Calculated properties

FeCo3Al2 [P4/mmm] was studied in HSEsol, where its calculated band-gap energy equals 0.0 eV. Within SCAN+rVV10, Ca4ZnAl [P4/mmm] is found to have an E_form of -0.2 eV/atom. Sr2Ir2InSi [P4mm] was studied in HSEsol+SOC, where its calculated band-gap energy equals 0.0 eV. tin(IV) chloride (SnCl4) [I-42m] was studied in HSE06+D3, where its calculated Eg (direct) equals 5.093 eV. Within r²SCAN, Ba2AuN [R-3m] is found to have a mean atomic volume of 28 Å³/atom. orthorhombic zirconium(IV) nitride was studied in PET-MAD-S 1.6+D3(BJ) (machine-learned potential), where its E_form equals -1.9 eV/atom. TaPt [Cmcm] ((010)-plane biaxial strain: -1.5%) was studied in r²SCAN, where its mean atomic volume equals 16 Å³/atom. Within GGA-PBEsol, CsZnScF6 [P312] is found to have a Hill shear modulus of 12.20 GPa, an E_Hill of 32.48 GPa, a C11 of 65.00 GPa, a C12 of 36.19 GPa and a C13 of 18.82 GPa. Within r2SCAN+D3(BJ)-ATM, RbLi2YCl6 [R-3] (remark: without LO-TO splitting) is found to have a highest phonon wavenumber at q = 0 (without LO–TO splitting) of 325 1/cm. Within GGA-PBEsol, K3Sc3Se2STe3 [Cm] (uniaxially strained by +1.6% along [100]) is found to have an E_strain of 1.299 meV/atom and a tension-positive uniaxial stress of 0.943 GPa. Mg2Zn3CdS2Se4 [P1] was studied in GGA-PBEsol, where its calculated Eg (direct) equals 1.753 eV. YCuP2 [I-4m2] was studied in TM, where its D(E) averaged from about 0.2 eV below to about 0.2 eV above EF equals 0.246 states/eV per atom. Within GGA-PBEsol, silicon carbide (SiC) [Imm2] (at 16 GPa) (remark: without LO-TO splitting) is found to have a highest phonon wavenumber at q = 0 (without LO–TO splitting) of 1021 1/cm. Experimentally, SiC (3-layer polytype, F-43m) at ambient pressure has a highest zone-centre phonon of 795 cm⁻¹ (Raman). Within GGA-PBEsol, LaNaOSe [P4/nmm] (remark: without LO-TO splitting) is found to have a highest phonon wavenumber at q = 0 (without LO–TO splitting) of 452 1/cm. Within DD-RSH-CAM+SOC, Cs2AgRhCl6 [P-3m1] (-1% biaxial strain in the (10-10) plane) is found to have a calculated Eg (direct) of 5.079 eV. Within PBEsol+SOC, Sm3CoSn [Pm-3m] (remark: doubtful) is found to have a net magnetic moment μ of 3.3 μ_B/atom. Within r²SCAN, RbLiZrF6 [P312] (remark: without LO-TO splitting) is found to have a highest phonon wavenumber at q = 0 (without LO–TO splitting) of 576 1/cm. Within r²SCAN, MgScPdIn [F-43m] is found to have an E_form of -0.6 eV/atom. Mo4IrPt3 [Amm2] was studied in PET-OMat-S (machine-learned potential), where its wavenumber of the lowest-lying optical phonon at the Brillouin zone centre (negative if imaginary) equals 92.81 1/cm. Within GGA-PBEsol, ZrCo3Al2 [P4/mmm] is found to have a D(E) averaged from about 0.2 eV below to about 0.2 eV above EF of 0.576 states/eV per atom, a Hill shear modulus of 83.07 GPa, an E_Hill of 215.9 GPa, a C11 of 297.1 GPa, a C12 of 93.78 GPa and a C13 of 138.9 GPa. BaCa2Bi2 [P-3m1] was studied in HSE (remark: doubtful), where its conduction-band effective mass equals 0.47 mₑ. Within BEEF-vdW, V2CAs2 [C2/m] is found to have a mean atomic volume of 15 Å³/atom. MgMnNi4Au2N2 [I4/mmm] was studied in PBEsol+DMFT (remark: not the ground state), where its maximum PM-phase persistent d-shell moment equals 3.450 μ_B and its highest instantaneous on-site magnetic moment of the d electrons equals 3.625 μ_B. ordered Mg0.8Zn0.2S [R3m] (cell parameters taken from Mg4ZnSe5) was studied in AM05, where its calculated Eg (direct) equals 2.131 eV.